Simulation summary

r2SCAN predicts that EuBi₃ (P4/mmm, No. 123) has a DOS near EF (about ±0.4 eV) of 0.864 states/eV per atom and a highest spin moment of any atom of 6.889 μ_B.

PBE predicts that BiNiO3 (R3c) (+4.5% biaxial strain in the (11-20) plane) has a net magnetic moment μ of 0.17 Bohr magnetons per atom.

r2SCAN predicts that Hf₃Si₃N₈ (P-6, No. 174) has a CBM effective mass of 0.44 mₑ.

PBE gives MnFePtNi (Pmmm, No. 47) (biaxial ε∥ = +2.4%, (010) plane) a lattice parameter a of 3.753 Å, a b lattice parameter of 3.648 Å, a c of 3.888 Å, a theoretical density of 11.37 g/cm^3, a ⟨dNN⟩ of 2.617 Å and a min. Pt–1NN distance of 2.617 Å.

GW (G0W0 from PBE) gives SiSn (P6₃mc, No. 186) a calculated VBM–CBM gap of 0.57 eV.

PBE predicts that TaNb₂WCo₈ (R3m, No. 160) (ferromagnetic (11-20) sheets with alternating magnetization) has a theoretical density of 11.32 g/cm^3 and a ⟨dNN⟩ of 2.483 Å.

PBE predicts that InAlAsSb (Pmm2, No. 25) has a Hill-averaged shear modulus GH of 27.01 GPa and a Hill Young's modulus EH of 68.37 GPa.

PBEsol gives SnPb₂C₃ (Imm2, No. 44) a B0 of 108 GPa.

PBE predicts that L11 CoPt (R-3m, No. 166) (ferromagnetic (10-11) sheets with alternating magnetization) has a net magnetic moment μ of 0.00 Bohr magnetons per atom. Experiment gives CoPt (L1_0, P4/mmm) a saturation moment per atom of 0.95 μB (sample only partially ordered, neutron diffraction).

PET-OMAD-S (machine-learned potential) predicts that ZnGeAs₂ (R3m, No. 160) has an atomic volume of 22.6 Å³/atom. In experiments on ZnGeAs2 (I-42d), the volume is 22.40 Å³/atom (diffraction).

MACE-MPA-0 (machine-learned potential) predicts that HfW₂N₃ (P-3m1, No. 164) (remark: doubtful: it relaxed to a cell whose proportions differ from the given one's by over 8%) has an atomic volume of 11.0 Å³/atom.

PBE predicts that BaCaF₂Cl₂ (R-3m, No. 166) (under 4 GPa) has a lattice parameter a of 4.078 Å, a c of 27.74 Å, a theoretical density of 3.570 g/cm^3, a ⟨dNN⟩ of 2.680 Å, a min. Ca–1NN distance of 2.465 Å and a distance from calcium to the furthest atom in its first coordination sphere of 2.465 Å.

MACE-MPA-0 (machine-learned potential) predicts that Sn₄O₇Te (Pmm2, No. 25) has an atomic volume of 15.7 Å³/atom.

PBE+D3(BJ) predicts that Hf4Se7Te (Pm) (+1% biaxial strain in the (001) plane) has a strain energy of 1.870 meV/atom and an average of the two in-plane principal stresses (tension taken as positive) of 1.206 GPa.

PET-MAD-S 1.6 (machine-learned potential) predicts that ZnSnN₂ (Ima2, No. 46) (remark: without LO-TO splitting) has a maximum zone-center phonon frequency (no LO-TO splitting) of 777 1/cm.

PBEsol gives Li₂VBiO₆ (R3, No. 146) (biaxial ε∥ = -1%, (0001) plane) a lattice parameter a of 5.157 Å, a c of 14.11 Å, a theoretical density of 5.667 g/cm^3, a ⟨dNN⟩ of 1.914 Å, a min. Bi–1NN distance of 2.047 Å and a distance from bismuth to the furthest atom in its first coordination sphere of 2.221 Å.